Compound & Symmetry & Case & Functional & Remark & Result & lab value \\
\hline
CdHgS$_2$ & #122 & +1% equibiaxial strain in (100) & SevenNet-0+D3(BJ) (machine-learned potential) & without LO-TO splitting & highest zone-center phonon frequency 277 cm-1 & - \\
AuBa$_2$P & #225 & +0.75% equibiaxial strain in (111) & PBEsol+D3 & - & calculated smallest direct gap 0.723 eV & - \\
H$_4$PtSr$_2$ & #139 & - & r²SCAN+SOC & - & volume 14.7 Å³/atom & - \\
AgNaSe$_4$Y$_2$ & #10 & - & PET-OMAD-S+D3(BJ) (machine-learned potential) & without LO-TO splitting & highest zone-center phonon frequency 224 cm-1 & - \\
BrN$_3$Sr & #11 & - & r²SCAN+D3(BJ) & - & lowest optical phonon at the zone centre (negative if imaginary) 78.89 cm⁻¹; mean electronic relative permittivity 3.261; long-wavelength refractive index (mean over directions) 1.806 & - \\
InAl5P6 & P3m1 & - & DFT (PBEsol) & - & transverse speed of sound in a polycrystal 3.816 km/s; elastic Debye temperature 457.6 K & - \\
GeO$_3$Zn & #148 & constrained to the ZnHfO$_3$ lattice & evGW@r²SCAN & - & calculated smallest direct gap 3.177 eV & - \\
LaRhIn2 & Cmcm & - & hybrid DFT (HSE06) & - & volume 23.1 Å³/atom & volume = 22.85 Å³/atom (diffraction) \\
2H-WSe2 & P63/mmc & +2.4% shear strain between [11-20] and [1-100] & r²SCAN+D3(BJ) & - & energy relative to the unstrained cell 2.988 meV/atom; shear stress 1.942 GPa & - \\
BaNi$_4$Si$_4$Sr$_3$ & #107 & +0.75% equibiaxial strain in (100) & HSEsol & - & calculated band gap 0.00 eV & - \\
AgAu$_3$Ta$_4$Zr$_4$ & #107 & - & rVV10 & - & density of states within about 0.4 eV of the Fermi level 0.839 states/eV per atom & - \\
S$_2$Se$_2$Sn$_3$Te$_2$ & #156 & - & rVV10 & - & density of states within about 0.2 eV of the Fermi level 0.356 states/eV per atom; shear modulus (Hill average) 11.38 GPa; Young's modulus (Hill average) 30.46 GPa; elastic constant C11 65.67 GPa; elastic constant C12 29.39 GPa; elastic constant C13 20.65 GPa & - \\